Simulation summary

With HSE06 with spin-orbit coupling, we obtain for CsTe2O6 (R-3m) a calculated bandgap of 1.59 eV. As measured, CsTe2O6 (R-3m) has a band gap of 1.36 eV (powder, diffuse reflectance).

Calculations on Cs2Cd2S3 (No. 12) with HSE06 yield a calculated bandgap of 2.46 eV.

Calculations on CoPd2F9 (No. 150) with HSE06 yield a calculated bandgap of 0.00 eV.

With HSE06, we obtain for Ni2V4O9 (No. 9) a calculated bandgap of 1.91 eV.

Calculations on Ca2VN3 (C2/c) with HSE06 yield a calculated bandgap of 2.74 eV.

Calculations on SmCrB4 (Pbam) (no spin) with r²SCAN (remark: 4f levels left out) yield a calculated bandgap of 0.17 eV.

Calculations on BaSrZrNbO6 (No. 99) with r²SCAN yield a calculated bandgap of 0.00 eV.

With DD-r2SCANH with spin-orbit coupling, we obtain for YSAG (yttrium scandium aluminum garnet) a calculated bandgap of 7.44 eV. Experiment gives Y3Sc2Al3O12 (Ia-3d) a band gap of 6.0 eV (garnet, 298 K).

With HSE06, we obtain for ZnAlAsSe (R3m) a calculated bandgap of 2.43 eV.

Calculations on In4Se (I4/m) with HSE06+D3 yield a calculated bandgap of 0.00 eV.

Calculations on beta-Na2S2 (P63/mmc) with HSE06 yield a calculated bandgap of 2.35 eV.

With HSE06, we obtain for Ag2MgSiTeSe3 (No. 8) a calculated bandgap of 1.55 eV.